formula  symmetry  system  functional  remark  result  expt.
YSc₂Al₃N₆ (yttrium scandium aluminum nitride)  P-3m1  -  PBE0  -  calculated widest gap near the Fermi level 1.676 eV; calculated gap between filled and empty levels 1.676 eV  -
Pd₆Sb₂P  P-62m  (10-10) slab, t_film = 18.0 Å  r2SCAN+SOC  -  work function 4.65 eV  -
Fe-Pt-Ni compound Fe₄Pt₃Ni  P4/mmm  (110) slab, t_film = 3.8 Å  PBEsol  -  magnetic moment 1.77 μB/atom  -
Ba-Sr-Cu compound BaSr₂Cu  R3m  strontium-site scandium (site 1 of 2), 1 in every 14 substituted  PBEsol  -  density of states within about 0.4 eV of the Fermi level 1.100 states/eV per atom  -
RbNa₂H₃ (rubidium sodium hydride)  Immm  -  r2SCAN  -  electron effective mass 0.68 m_e  -
Mn-Co-Ga compound MnCoGa  I4mm  (110) slab, t_film = 6.3 Å  PBEsol  -  mean distance to the nearest neighbour 2.408 Å; distance between the film's outermost nuclei 4.578 Å; shortest distance between two atoms 2.319 Å  -
CaAl₂Si₂ (calcium aluminum silicide)  P6₃/mmc  -  HSE06  -  density of states within about 0.4 eV of the Fermi level 0.105 states/eV per atom  -
β-ZrSi  Cmcm  Sn substituting for Si, 1 in 12  HSE06  -  density of states within about 0.4 eV of the Fermi level 0.275 states/eV per atom  -
GeSi5N8  I-4  neutral Si vacancy (site 1 of 2), 28-atom cell  DD-r2SCANH  -  calculated widest gap near the Fermi level 2.552 eV; calculated gap between filled and empty levels 2.394 eV; net spin moment of the cell 4 μB; largest spin moment on one atom 0.580 μB  -
ScZnCrO4  Imma  neutral Sc-on-Zn antisite, 28-atom cell  TM  doubtful: the moment doesn't fit the electron count, so bands are partly filled on this k-mesh  calculated widest gap near the Fermi level 1.491 eV; calculated gap between filled and empty levels 0.000 eV  -
CsRbK₄Br₆ (cesium rubidium potassium bromide)  C2/m  -  PET-MAD-S 1.6 (machine-learned potential)  -  transverse speed of sound in a polycrystal 1.620 km/s; elastic Debye temperature 158.1 K  -
Ca3AlO  Pm-3m  -  r2SCAN+SOC  -  calculated band gap 0.00 eV  -
CsSrCO₃F  Amm2  strontium-site potassium, 1 in every 4 substituted  PET-OMat-S (machine-learned potential)  -  substitution energy 3.96 eV  -
ZnMoF₆ (zinc molybdenum fluoride)  -  molybdenum-site niobium in a sheet, 1 in every 4 substituted  r2SCAN  -  work function 5.92 eV  -
Nb5Mo4Al  P4/mmm  (110) surface, 6.9 Å film  HSE06  doubtful: it includes the strain energy of another functional's geometry  surface energy 2.78 J/m2  -
MoNi7  Amm2  -  HSE06  -  density of states within about 0.4 eV of the Fermi level 0.673 states/eV per atom  -
Ru-Cu-Al compound RuCu₃Al₈  Pm-3m  aluminum-site iron, 1 in every 32 substituted  r2SCAN  -  lattice constant a 5.771 Å; mean distance from the doped site to its 4 nearest neighbours 2.466 Å; change in volume per atom -0.238 %  -
Ru4Ni3  C2/m  -  LDA  doubtful: it includes the strain energy of another functional's geometry  formation energy 0.10 eV/atom  -
RuPd₂NiGe₂ (ruthenium palladium nickel germanide)  P4₂/nmc  (001) slab, t_film = 19.1 Å  r2SCAN  -  mean distance to the nearest neighbour 2.451 Å; distance between the film's outermost nuclei 16.90 Å; shortest distance between two atoms 2.411 Å  -
Gd₃CI₃  P2₁/m  gadolinium-site yttrium (3-fold site), 1 in every 12 substituted  PBEsol  -  density of states within about 0.4 eV of the Fermi level 1.027 states/eV per atom; spin polarisation near the Fermi level -73.54 %; net spin moment of the cell 77.5 μB; largest spin moment on one atom 6.960 μB  -
Y3IrAl3SnGe  P3  neutral C interstitial, 27-atom cell  PBEsol  -  density of states within about 0.4 eV of the Fermi level 0.357 states/eV per atom  -
Ba-Sr-Ca compound Ba₃SrCa₂  P4/mmm  (110) slab, t_film = 13.2 Å  WC  -  work function 1.04 eV  -
PtSi  I4/mcm  (100) surface, 8.2 Å film  HSE06  -  calculated band gap 0.00 eV  bulk PtSi (B31, Pnma): band gap 0 eV (a metal, no gap)
Zr-Au-Al compound Zr₂AuAl₂  P4/mbm  (100) slab, t_film = 9.8 Å  r2SCAN  -  surface energy 1.90 J/m2  -
HfZrPtAu  P4mm  -  HSE06  -  density of states within about 0.4 eV of the Fermi level 0.527 states/eV per atom; shear modulus (Hill average) 68.67 GPa; Young's modulus (Hill average) 179.3 GPa; elastic constant C11 216.1 GPa; elastic constant C12 124.1 GPa; elastic constant C13 120.3 GPa  -
SrCuSi₂ (strontium copper silicide)  P2₁/m  -  PET-MAD-S 1.6 (machine-learned potential)  doubtful: this method may have relaxed the cell to another structure than the given one  volume 19.1 Å³/atom  -
β-AgAlO₂  -  silver-site copper, 1 in every 8 substituted  r2SCANh  -  calculated widest gap near the Fermi level 1.235 eV; calculated gap between filled and empty levels 1.235 eV  undoped AgAlO2 (Pna21): band gap 2.83 eV
Ir-Ni-Sn compound IrNiSn₄  P4/mmm  (101) slab, t_film = 3.6 Å  BEEF-vdW  doubtful: it includes the strain energy of another functional's geometry  surface energy 0.69 J/m2  -
Fe-Rh-Ni compound Fe₄Rh₄Ni₅  P-1  neutral iron vacancy, 26 atoms per supercell  r2SCAN  -  density of states within about 0.4 eV of the Fermi level 0.753 states/eV per atom; spin polarisation near the Fermi level -38.86 %; net spin moment of the cell 36.4 μB; largest spin moment on one atom 3.274 μB  -
AlB2-type MgB₂  -  (10-11) slab, t_film = 6.3 Å  optB86b-vdW  -  work function 3.91 eV  -
Pt-Cu-Al compound PtCu₃Al₄  Im-3m  -  PET-OMat-S (machine-learned potential)  -  volume 13.7 Å³/atom  -
SrCa3Pd4Ag4  Pmm2  -  PBEsol  -  density of states within about 0.4 eV of the Fermi level 0.344 states/eV per atom; shear modulus (Hill average) 35.02 GPa; Young's modulus (Hill average) 92.34 GPa; highest zone-centre vibration of the computed cell 230.8 cm⁻¹; energy of mixing from CaPdAg and SrPdAg in the Imma structure 1.624 meV/atom; Poisson's ratio (Hill average) 0.319  -